Within DFT-r2SCAN, KYIn$_{2}$I$_{2}$Cl$_{4}$ (P1, triclinic) is found to have a direction-averaged hole mass m$_{h}$ (harmonic mean) of 1.043 mₑ and a highest Γ-point phonon frequency of the simulation cell of 253.4 cm⁻¹. Within DFT-r2SCAN, NaBiSSe (R3m, rhombohedral) is found to have a formation energy of -0.87 eV atom⁻¹. Within r2SCAN+SOC, V$_{3}$Mo$_{2}$ (R$\bar{3}$m, rhombohedral) (-1.5% uniaxial strain along [0001]) is found to have a volume per atom of 14.1 Å³ per atom. CsAg (Pm$\bar{3}$m, cubic) was studied in DFT-r2SCAN (remark: without LO-TO splitting), where its highest phonon wavenumber at q = 0 (without LO–TO splitting) equals 60 cm⁻¹. In$_{2}$NAs (P3m1, trigonal) (-1.5% biaxial strain in the (10-10) plane) was studied in DFT-PBEsol, where its volume per atom equals 20.9 Å³ per atom. Within DFT-PBEsol, TiRuGe (P$\bar{6}$m2, hexagonal) is found to have a C13 of 96.49 GPa, a C33 of 268.8 GPa, a C44 of 22.93 GPa, a directionally averaged bare plasma frequency of 5.020 eV, an intraband plasma energy for polarisation parallel to the basal plane of 4.989 eV and an unscreened plasma frequency along c of 5.083 eV. Ga$_{3}$Al$_{5}$As$_{4}$Sb$_{4}$ (R3m, rhombohedral) was studied in r2SCAN+D3(BJ) (remark: doubtful: it includes the strain energy of another functional's geometry), where its formation energy equals -0.33 eV atom⁻¹. γ′-TaCo$_{3}$ (+2.4% biaxial strain in the (111) plane) was studied in DFT-r2SCAN, where its lowest optical-branch frequency at the BZ center (negative for an imaginary mode) equals 160.9 cm⁻¹. Within MACE-MPA-0 (machine-learned potential), Co$_{4}$HfNbSi$_{4}$ (Cmmm, orthorhombic) (+2.4% uniaxial strain along [100]) is found to have a volume per atom of 13.1 Å³ per atom. AlBN2 (R3m) (+0.75% shear strain between [1-100] and [0001]) was studied in GW (G₀W₀@PBEsol), where its theoretical bandgap equals 4.08 eV. In experiments on TiGe2 (Fddd), the volume is 15.97 Å³/atom (diffraction). C54 TiGe2 (Fddd) was studied in MS-PBEl, where its volume per atom equals 15.8 Å³ per atom. Within mBEEF, WC-type niobium nitride (-2% biaxial strain in the (10-10) plane) is found to have an electronic density of states near the Fermi level (within about 0.2 eV) of 0.102 states/eV per atom, a strain-induced change in total energy of 21.73 meV/atom and a mean biaxial stress (tension positive) of -15.98 GPa. Within DFT-PBEsol, ordered Hf$_{0.75}$Ti$_{0.25}$Zn (Im$\bar{3}$m, cubic) (remark: doubtful: the cell and its end members may not have kept one structure) is found to have an E$_{mix}$ (ref. TiZn and HfZn, both P4/mmm) of 14.55 meV/atom. Within PET-MAD-S 1.6 (machine-learned potential), In$_{4}$NAs$_{2}$P (P3m1, trigonal) is found to have a C44 of 24.64 GPa, a VRH Poisson's ratio of 0.320, an empirical-model Hv of 4.270 GPa, an isotropic aggregate V$_{P}$ of 4.362 km/s, a polycrystalline shear wave velocity of 2.245 km/s and a Debye characteristic temperature from elastic data of 258.8 K. BaHfN2 (I-42d) was studied in r2SCAN+D3(BJ), where its volume per atom equals 18.9 Å³ per atom. ordered In$_{2}$Sb$_{0.5}$As$_{2.5}$ (Imm2, orthorhombic) was studied in DFT-r2SCAN, where its theoretical min. direct gap equals 0.488 eV. CsYSnCl$_{6}$ (P312, trigonal) (-1.5% biaxial strain in the (0001) plane) was studied in DFT-r2SCAN, where its unit-cell parameter a equals 7.133 Å, its c-axis lattice parameter equals 7.713 Å, its crystal density equals 2.703 g/cc, its mean NN distance equals 2.762 Å, its minimum distance from Cl to its nearest neighbors equals 2.646 Å and its first-shell Cl bond distance (max.) equals 2.832 Å. Within PET-OMat-S (machine-learned potential), Ti3Mo2Ni (P4/mmm) is found to have a G$_{Hill}$ of 21.37 GPa, a Hill-averaged Young's modulus of 61.34 GPa, a C11 of 214.0 GPa, a C12 of 149.1 GPa, a C13 of 116.8 GPa and a C33 of 234.7 GPa. Within PET-MAD-S 1.6 (machine-learned potential), Nb$_{2}$AlC (R$\bar{3}$m, rhombohedral) (+3% biaxial strain in the (0001) plane, other dimensions held) is found to have a lowest optical-branch frequency at the BZ center (negative for an imaginary mode) of 162.2 cm⁻¹. AgK$_{2}$Rb$_{2}$F$_{5}$ (C2/m, monoclinic) was studied in AM05 (remark: doubtful: it includes the strain energy of another functional's geometry), where its formation energy equals -2.24 eV atom⁻¹. Rb$_{4}$H$_{4}$TeS$_{3}$ (Cm, monoclinic) was studied in DFT-r2SCAN, where its average electron effective mass equals 0.44 mₑ. ordered RuAl$_{0.75}$In$_{2.25}$ (P1, triclinic) was studied in DFT-PBEsol, where its G$_{Hill}$ equals 54.80 GPa, its Hill-averaged Young's modulus equals 139.0 GPa, its highest Γ-point phonon frequency of the simulation cell equals 358.8 cm⁻¹, its E$_{mix}$ (ref. RuIn$_{3}$ and RuAl$_{3}$, both P42/mnm) equals 25.13 meV/atom, its VRH Poisson's ratio equals 0.269 and its isotropic aggregate V$_{P}$ equals 4.763 km/s. Within PBEsol+DMFT, D03 triiron silicide (-3.6% uniaxial strain along [110], other dimensions held) is found to have a largest screened d-shell local moment in the paramagnetic phase of 2.305 μB and a highest instantaneous on-site magnetic moment of the d electrons of 2.582 μB. Within DFT-r2SCAN, MoVSi (P4/nmm, tetragonal) is found to have a formation energy of -0.41 eV atom⁻¹. Sr3PBr3 (Pm-3m) was studied in DFT-HSE06, where its formation energy equals -2.02 eV atom⁻¹. SrCa$_{3}$Zn$_{6}$Ga$_{2}$ (R3m, rhombohedral) was studied in DFT-PBEsol, where its formation energy equals -0.30 eV atom⁻¹. LiVCoAl (F$\bar{4}$3m, cubic) (+2.4% biaxial strain in the (001) plane, other dimensions held) was studied in DFT-HSE06, where its theoretical bandgap equals 0.89 eV. Within PBEsol+SOC, CuNiO$_{2}$ (Pmmm, orthorhombic) is found to have a net magnetic moment μ of 0.00 μ_B/atom. As measured, V2O5 (Pmmn) has a = 11.493, b = 3.562, c = 4.369 Å (powder X-ray diffraction, on the paper's own axes). alpha-vanadium pentoxide was studied in DFT-r2SCAN (remark: doubtful: two programs disagree under PBEsol), where its cell parameter along the b axis equals 11.52 Å, its c-axis lattice parameter equals 4.372 Å and its minimum distance from V to its nearest neighbors equals 1.573 Å. MnAuGa (P63/mmc) was studied in PET-OMat-S (machine-learned potential), where its lowest optical-branch frequency at the BZ center (negative for an imaginary mode) equals 49.39 cm⁻¹. K$_{2}$PbSnCl$_{6}$ (R3, rhombohedral) was studied in DFT-r2SCAN, where its volume per atom equals 32.9 Å³ per atom. Within DFT-PBEsol, Cu2InAlSe2S2 (P1) is found to have an isotropic aggregate V$_{P}$ of 4.798 km/s, a polycrystalline shear wave velocity of 2.397 km/s and a Debye characteristic temperature from elastic data of 290.6 K.